Computed values

CPY4 (C2/c)
functional: r²SCAN+rVV10
bulk modulus B0: 61 GPa

Ca3F2Pb (Cmcm)
functional: r2SCAN
bulk modulus B0: 43 GPa

Mg3O6Te (R3)
functional: r2SCAN
bulk modulus B0: 151 GPa

La6CoRh2Pd (R3)
functional: r2SCAN
bulk modulus B0: 42 GPa

B4Ga8O18 (Cm)
functional: r2SCAN
bulk modulus B0: 145 GPa

Ca3La4 (I4/mmm)
functional: r2SCAN
bulk modulus B0: 20 GPa

YAl4 (Imma)
functional: r2SCAN
bulk modulus B0: 81 GPa

AlGaNb4 (P4/mcc)
functional: r2SCAN
bulk modulus B0: 172 GPa

AgAl3Ca4 (Pmm2)
functional: r2SCAN
bulk modulus B0: 35 GPa

hexagonal BRh
functional: r2SCAN
bulk modulus B0: 295 GPa

V2CrPd9 (P4/mmm)
functional: r2SCAN
bulk modulus B0: 174 GPa

Cu4AgBi (F-43m)
functional: r2SCAN
bulk modulus B0: 113 GPa

Sc2TiPt2In3 (Amm2)
functional: r2SCAN
bulk modulus B0: 112 GPa

Al2Pd2Sc (C2/m)
functional: r2SCAN
bulk modulus B0: 115 GPa

orthorhombic CoLa2O4
functional: r²SCAN+U
bulk modulus B0: 135 GPa

Ca2In3Ir2Zn (Cm)
functional: r2SCAN
bulk modulus B0: 69 GPa

monoclinic Ga2S3 (Cc)
functional: r2SCAN
bulk modulus B0: 38 GPa
experimental value: bulk modulus = 47 GPa (powder, high-pressure X-ray diffraction)

CdNaO4P (Pnma)
functional: r2SCAN
bulk modulus B0: 88 GPa

FeIn2Se4 (I-42m)
functional: r²SCAN+rVV10
bulk modulus B0: 36 GPa

CaCu3Ir4O12 (Im-3)
functional: r2SCAN
bulk modulus B0: 242 GPa

BiIn2S6Sc (P2_1/m)
functional: r²SCAN+rVV10
bulk modulus B0: 37 GPa

Co3Hf2Sc2 (R-3m)
functional: r2SCAN
bulk modulus B0: 105 GPa

Ba2GaS5Y (P-1)
functional: r²SCAN+rVV10
bulk modulus B0: 43 GPa

Al2S4Zn (P-42m)
functional: r2SCAN
bulk modulus B0: 59 GPa

CaGa6Ni4 (P-6m2)
functional: r2SCAN
bulk modulus B0: 118 GPa

Sr3InRhO6 (R-3c)
functional: r2SCAN
bulk modulus B0: 121 GPa

G-phase Ge7Ni16Sc6
functional: r2SCAN
bulk modulus B0: 162 GPa

MgSn4Te5 (R-3m)
functional: r²SCAN+rVV10
bulk modulus B0: 48 GPa

InNbRh2 (I4/mmm)
functional: r2SCAN
bulk modulus B0: 211 GPa

BaCaO7V2 (Pnma)
functional: r2SCAN
bulk modulus B0: 55 GPa

Al2Cl2O5Sr3 (P2_12_12_1)
functional: r2SCAN
bulk modulus B0: 86 GPa

C16H12N2O4PbS (P-1)
functional: r²SCAN+rVV10
bulk modulus B0: 19 GPa